AgCuAl3 (space group P-3m1), In substituting for Ag, 1 in 8 by PET-OMat-S (machine-learned potential) => substitution energy 1.51 eV
Zr10Ga6C (space group No. 162) by r2SCAN => formation energy per atom -0.69 eV/atom
Y4AsP2 (space group No. 11), neutral phosphorus vacancy (VP), 28-atom cell, from the pure elements by r²SCAN-L (remark: doubtful: it includes the strain energy of another functional's geometry) => energy of formation 4.13 eV
ordered In0.5Ga0.5P (space group No. 156), (11-20) surface, 4.0 Å film by rev-vdW-DF2 => valence band maximum below the vacuum level 5.79 eV
TaV2N (space group No. 12), (001) surface, 11.2 Å film by PET-OMat-S (machine-learned potential) => surface energy σ 3.32 J m⁻²
TaSn2 (space group No. 140), (101) surface, 4.3 Å film by HSE06 (remark: doubtful: the cells may differ in a second way, such as a distortion that only some of them made, so their differences needn't come from the stated change) => DOS within ~0.2 eV of EF 0.573 states/eV per atom
Hf3ZrSb2As2 (space group No. 156), neutral hafnium vacancy (VHf) (site 3 of 3), 32-atom cell by HISS => DOS within ~0.4 eV of EF 0.331 states/eV per atom
La2YO3 (space group No. 164), (10-10) surface, 12.1 Å film by r2SCAN => theoretical bandgap energy 0.00 eV
Hf2IrSi2 (space group No. 71), (100) surface, 5.6 Å film by TM => DOS within ~0.2 eV of EF 0.639 states/eV per atom
Co2ZrSi2 (space group I4/mmm), Ge substituting for Si, 1 in 10 by r2SCAN => DOS within ~0.4 eV of EF 0.502 states/eV per atom
Li3UO4 (space group No. 139), (100) surface, 8.9 Å film by r2SCAN (remark: doubtful: it includes the strain energy of another functional's geometry) => surface energy σ 0.79 J m⁻²
PtCd3Ag (space group No. 8) by WC (remark: doubtful: it includes the strain energy of another functional's geometry) => formation energy per atom -0.19 eV/atom
MnCo4 (space group No. 87), (110) surface, 11.6 Å film by PBEsol+DMFT => maximum dynamically screened moment of a d shell in the paramagnetic state 3.463 Bohr magnetons, max. d-shell μ_inst 3.644 Bohr magnetons
Pt2Ni2Cu5Al (space group No. 5), (100) surface, 6.3 Å film by HSE06 => theoretical bandgap energy 0.00 eV
CuAlCl4 (space group No. 33), sulfur substituting for chlorine (SCl) (site 1 of 4), 1 in 16 by HSE06 => theoretical largest spacing between adjacent energy levels near the Fermi level 3.067 eV, theoretical occupied-unoccupied gap 1.426 eV, net μ_spin per cell 1 Bohr magnetons, largest local magnetic moment (spin contribution) 0.363 Bohr magnetons [experimental value: undoped CuAlCl4 (P-42c): optical gap = 4.3 eV (powder, diffuse reflectance edge)]
Ga4Al2N3As2P (space group No. 146) by MS1 (remark: doubtful: it includes the strain energy of another functional's geometry) => formation energy per atom -0.31 eV/atom
Fe7Co (space group No. 47), neutral iron vacancy (VFe) (site 1 of 5), 32-atom cell, Co-rich by PBEsol => energy of formation 2.47 eV
BaPd2P4 (space group No. 139), (100) surface, 6.8 Å film by rVV10 => surface energy σ 0.68 J m⁻²
Sr3PbTe4 (space group No. 123), neutral lead vacancy (VPb), 32-atom cell, from the pure elements by r2SCAN => energy of formation 2.82 eV
Cu8Se (space group No. 139) by r2SCAN => DOS within ~0.2 eV of EF 0.301 states/eV per atom
Cd3Hg4Te7 (space group No. 8), antimony substituting for mercury (SbHg) (site 2 of 4), 1 in 8 by LDA (remark: doubtful: it includes the strain energy of another functional's geometry) => substitution energy 1.64 eV
wurtz-stannite Ag2CdSiS4, germanium substituting for silicon (GeSi), 1 in 4 by HSE06 => theoretical largest spacing between adjacent energy levels near the Fermi level 2.105 eV, theoretical occupied-unoccupied gap 2.105 eV [experimental value: undoped Ag2CdSiS4 (Pmn21): band gap = 2.56 eV (powder, diffuse reflectance)]
AgIBr2 (space group C2/m), Cd substituting for Ag, 1 in 8 by HSE06 (remark: doubtful) => theoretical largest spacing between adjacent energy levels near the Fermi level 0.768 eV
In2Sn7 (space group No. 162) by HSE06 => theoretical bandgap energy 0.00 eV
V3W (space group No. 225), neutral vanadium vacancy (Vac_V) (next to 4 V and 4 W), 32-atom cell, W-rich by HSE06 (remark: doubtful: it includes the strain energy of another functional's geometry) => energy of formation 3.09 eV
IrCo3Ni2 (space group P3m1) by mTASK => net spin moment 1.31 μ_B/atom
HfWSi (space group No. 62), nickel substituting for silicon (NiSi), 1 in 8 by N12 (remark: doubtful: it includes the strain energy of another functional's geometry) => substitution energy 1.78 eV
Hf3Zr2S8Te2 (space group P-3m1), neutral Zr-on-Hf antisite (site 2 of 2), 45-atom cell, from the pure elements by PET-OMat-S (machine-learned potential) (remark: doubtful: it includes the strain energy of another functional's geometry) => energy of formation 0.06 eV
MnPt5Ni6 (space group No. 65), (010) surface, 5.6 Å film by r2SCAN => net spin moment 1.02 μ_B/atom
Rb2CuAuI2Br4 (space group No. 69) by PBE0 (remark: doubtful: it includes the strain energy of another functional's geometry) => formation energy referenced to the I4/mmm phases of Rb2CuAuI6 and Rb2CuAuBr6 -1.173 meV/atom
ordered Hf0.6Ti0.4N (space group No. 139), (001) surface, 11.0 Å film by HISS (remark: doubtful: it includes the strain energy of another functional's geometry) => surface energy σ 1.30 J m⁻²
ZrPdAg (space group P63/mmc), (11-20) surface, 9.4 Å film by HSE06 => WF 3.98 eV